Simulation summary

Within PBEsol, BaNbNiAs2 (space group I-4m2) is found to have a density of states N(E) averaged over approximately EF ± 0.4 eV of 0.732 states/eV per atom.
Y3PtZn2 (space group P-3m1) was studied in LDA, where its density of states N(E) averaged over approximately EF ± 0.2 eV equals 0.609 states/eV per atom.
A substitutional titanium impurity at the zirconium site (TiZr) (8-fold site) in ZrNiCuAl (space group P-6m2) (1 in 8) was studied in r²SCAN, where its density of states N(E) averaged over approximately EF ± 0.4 eV equals 0.530 states/eV per atom.
Hf3TiCr2Ir2 (space group I4mm) was studied in MACE-MPA-0 (machine-learned potential), where its heat of formation equals -0.45 eV/atom.
Within PBEsol, FeCo3Ni4 (space group R3m) is found to have a B0 of 226 GPa.
A neutral vacant tin site (VSn) in Sr2Zn6Sn3 (space group P31m) (33-atom cell) was studied in HSE06, where its density of states N(E) averaged over approximately EF ± 0.4 eV equals 0.252 states/eV per atom.
the Rh3In4(10-11) surface (space group R-3m) (11.5 Å film) was studied in HSE12s, where its density of states N(E) averaged over approximately EF ± 0.2 eV equals 0.528 states/eV per atom.
Within BEEF-vdW, a substitutional tin impurity at the aluminum site (SnAl) in Pd2CuAl4 (space group P4/mmm) (1 in 16) (remark: doubtful: it includes the strain energy of another functional's geometry) is found to have an energy of substitution of 0.98 eV.
Experiment gives LaAlO3 (Pm-3m) a volume of 11.08 Å³/atom (diffraction). lanthanum aluminate (space group Imma) was studied in PBEsol, where its mean atomic volume equals 10.8 A^3/atom.
Within LDA, neutral interstitial tellurium (Te_i) in Sc5Te2 (space group Cmcm) (28-atom cell) is found to have a density of states N(E) averaged over approximately EF ± 0.4 eV of 0.976 states/eV per atom.
Within r²SCAN, a substitutional palladium impurity at the rhodium site (PdRh) (site 1 of 2) in RhAl2 (space group P-62m) (11.1% Pd) is found to have a density of states N(E) averaged over approximately EF ± 0.4 eV of 0.268 states/eV per atom.
Within PBEsol, a substitutional tellurium impurity at the sulfur site (TeS) (next to 4 Zn) in CdZn3S3Se (space group Amm2) (1 in 12) is found to have a calculated widest band gap in the vicinity of the Fermi level of 1.128 eV and a calculated ε(lowest unoccupied) − ε(highest occupied) of 1.128 eV.
InGaNSb (space group Pmn2_1) was studied in r2SCAN+SOC, where its density of states N(E) averaged over approximately EF ± 0.2 eV equals 0.133 states/eV per atom.
When bulk KTaO3 (Pm-3m) is measured, the smallest direct gap is 4.35 eV (single crystal, spectroscopic ellipsometry). Within r²SCAN, the (010) surface of KTaO3 (space group C2/c) (10.6 Å film) is found to have a calculated smallest direct gap of 3.799 eV.
Within MS-B86bl, TaW6Mo (space group P4/mmm) is found to have a density of states N(E) averaged over approximately EF ± 0.4 eV of 0.412 states/eV per atom.
A neutral vacant gallium site (VGa) (site 1 of 2) in Ga4Al3Sb7 (space group R3) (28-atom cell, from the pure elements) was studied in r2SCAN+D4, where its E_form equals 2.83 eV.